Computed values

Calculations on SnCl3Br (space group Pmn21) (at 1 GPa) with HSE06+D3 yield a calculated band gap of 4.24 eV.

With PBEsol0, we obtain for monoclinic AgCdGaTe2Se (space group Cc) (+3% biaxial strain in the (100) plane, other dimensions held) a calculated band gap of 1.38 eV.

With OFR2, we obtain for NbRh8 (space group I4/mmm) a calculated band gap of 0.00 eV.

Calculations on orthorhombic Mn2Ni4PtPd (space group Pmmm) (+2.25% biaxial strain in the (001) plane) with HSE06 yield a calculated band gap of 0.00 eV.

Calculations on monoclinic PbSnMgTe3 (space group C2/c) (C2 order with 71% unlike pairs) with PBEsol (remark: doubtful: a label or description may not fit the structure that was computed) yield a calculated band gap of 0.33 eV.

Calculations on triclinic C7H3ClN2O2 (space group P-1) (+0.8% uniaxial strain along [010]) with DD-RSH-CAM yield a calculated band gap of 5.77 eV.

With TPSSh, we obtain for monoclinic InSH (space group Pm) (+2% uniaxial strain along [001]) a calculated band gap of 2.37 eV.

Calculations on SrB2PbO6 (space group R-3) (+1.5% biaxial strain in the (0001) plane) with HSE06 yield a calculated band gap of 3.65 eV.

Calculations on ZrSc2Pt3Hg3 (space group Amm2) (on the lattice of ZrSc2Pt3Zn3) with HSE06 yield a calculated band gap of 0.00 eV.

With HSE06, we obtain for rhombohedral HfV3O6 (space group R-3) (-1.6% biaxial strain in the (0001) plane) a calculated band gap of 2.43 eV.

Calculations on Fe3Se4 (space group C2/m) (-2% uniaxial strain along [100]) with PBEsol yield a calculated band gap of 0.00 eV. Experiment gives unstrained Fe3Se4 (C2/m) a band gap of 0 eV (metallic, no gap).

With HSE06@PBE, we obtain for orthorhombic Ta2O5 (space group Pbam) (-2% uniaxial strain along [100]) a calculated band gap of 4.91 eV. Measurements on unstrained Ta2O5 (orthorhombic) find a band gap of 4.1 eV.